compound	symmetry	case	lab value	functional	remark	result
CdZnS₂	#115	neutral Cd antisite on the Zn site (Cd(Zn)), 32-atom cell	-	DFT (PBE)	-	calculated largest energy gap near the Fermi level 1.361 eV; calculated HOMO-LUMO energy gap ΔE_HL 1.361 eV
W₂MoSi₆	#12	(100)-oriented surface, 11.8 Å film	-	DFT (PBEsol)	-	work function φ 4.87 eV
fcc calcium	#225	(110)-oriented surface, 9.6 Å film	-	DFT (PBEsol)	-	density of electronic states g(E) within roughly 0.2 eV on either side of the Fermi level 1.373 states/eV per atom
MoPt₂	#71	-	volume = 15.06 Å³/atom (diffraction)	PET-MAD-S 1.6 (machine-learned potential)	-	mean atomic volume 15.1 Å³/atom
cobalt(II,III) oxide (Co₃O₄)	#227	neutral interstitial N atom (Nᵢ), 28-atom cell, Co-rich	-	DFT (PBEsol)	doubtful: it includes the strain energy of another functional's geometry	defect formation energy 2.89 eV
HfTiS4	Pc	(010) surface, 6.2 Å film	-	DFT (PBE)	-	valence band maximum below the vacuum level 6.61 eV
Mg₂CdHg₃S₆	#8	-	-	PET-OMAD-S (machine-learned potential)	-	polycrystalline transverse sound velocity 1.702 km s⁻¹; Debye temperature Θ_D from the average sound velocity 197.6 K
Co₂NiSi₆	#164	neutral Co antisite on the Ni site (Co(Ni)), 36-atom cell, from the pure elements	-	DFT (PBE)	-	defect formation energy -0.10 eV
AlN	F-43m	Ge substituting for Al, 1 in 27	undoped AlN (zinc blende, F-43m): band gap = 5.34 eV (indirect)	HSE03	-	calculated largest energy gap near the Fermi level 4.232 eV; calculated HOMO-LUMO energy gap ΔE_HL 0.000 eV
zinc-blende GaBi	F-43m	(110) surface, 8.9 Å film	-	DFT (LDA)	-	CBM depth below vacuum 4.00 eV
In₂Al₂N₃As	#8	(010)-oriented surface, 3.5 Å film	-	DFT (PBEsol)	-	⟨d_NN⟩ 1.938 Å; film thickness measured between the outermost atomic centers 4.547 Å; minimum nearest-neighbour distance 1.784 Å
WMo₃S₆Se₂	#156	Br substitutional on Se (Br(Se)) (next to 3 W), 1 in 6	-	MACE-MPA-0+D3(BJ) (machine-learned potential)	-	ΔE_sub 0.60 eV